Calculated properties

We ran GGA-PBEsol on Al₃NiIrRu in P3m1 and found that its volume per atom is 12.8 Å³/atom. When Cs2Ac2SeS3 in Pm (+1.6% uniaxial strain along [100]) is calculated with GGA-PBEsol, the volume per atom is 34.9 Å³/atom. We ran optPBE-vdW on AuLaN in P4/nmm and found that its volume per atom is 18.8 Å³/atom. We ran PET-OMAD-S (machine-learned potential) on InZr₂Mg in Cmmm and found that its volume per atom is 21.0 Å³/atom. We ran PET-OMAD-S+D3(BJ) (machine-learned potential) on CaLi₂Na₂P₂ in R-3m (-0.8% uniaxial strain along [1-100]) and found that its volume per atom is 17.9 Å³/atom. We ran PET-MAD-S 1.6 (machine-learned potential) on Au2CdSnS3Te in Cm and found that its volume per atom is 26.2 Å³/atom. We ran TM on Cs₂SeI₄ in I4/mmm (-1.5% biaxial strain in the (001) plane) and found that its volume per atom is 49.1 Å³/atom. We ran HSE06 hybrid DFT on WO₃ (tungsten trioxide) in P-42₁m (-1.5% biaxial strain in the (001) plane) and found that its volume per atom is 13.7 Å³/atom. In the lab, unstrained WO3 (P21/c) shows a volume of 13.22 Å³/atom (diffraction). We ran HSE12s on InSn₂N in R-3m and found that its volume per atom is 20.6 Å³/atom. We ran GGA-PBEsol on Y2ScInO in P4/mmm and found that its volume per atom is 19.8 Å³/atom. We ran MACE-MPA-0 (machine-learned potential) on Ru₅TiSi₄ in P4/mmm and found that its volume per atom is 12.9 Å³/atom. We ran HSE03 on RhSb in P2₁3 and found that its volume per atom is 18.2 Å³/atom. As measured, RhSb (Pnma) has a volume of 18.26 Å³/atom (diffraction). When Al₅Cu in Pmmm is calculated with r2SCAN meta-GGA, the volume per atom is 15.1 Å³/atom. When AlB₃N₃P in R3m is calculated with DFT-LDA, the volume per atom is 8.3 Å³/atom. We ran MACE-MPA-0 (machine-learned potential) on Ti2Rh2CoNi3 in Fmmm and found that its volume per atom is 12.8 Å³/atom. We ran Hartree-Fock on NaCaLuH6 in P-6 (at 10 GPa) and found that its volume per atom is 10.2 Å³/atom. When Ga₅As₄Sb in R3m (at 3 GPa) is calculated with PET-OMAD-S (machine-learned potential), the volume per atom is 22.8 Å³/atom. We ran GGA-PBEsol on Cu₂NiAg in Pmm2 and found that its volume per atom is 12.4 Å³/atom. When TaTiN2 in Pmma is calculated with GGA-PBEsol, the volume per atom is 10.2 Å³/atom. When Tl₂FBr in R-3m is calculated with GGA-PBEsol, the volume per atom is 26.9 Å³/atom. We ran BEEF-vdW on InZr₂ in P6₃/mmc and found that its volume per atom is 22.7 Å³/atom. We ran HSE06 hybrid DFT on ScSH in P-6m2 and found that its volume per atom is 12.4 Å³/atom. We ran r2SCAN-L on MgSiAs₂ (magnesium silicon arsenide) in Pna2₁ and found that its volume per atom is 23.4 Å³/atom. We ran r2SCAN meta-GGA on Sr₂Ba₂P₂O in I4/mmm (+2% biaxial strain in the (001) plane) and found that its volume per atom is 29.4 Å³/atom.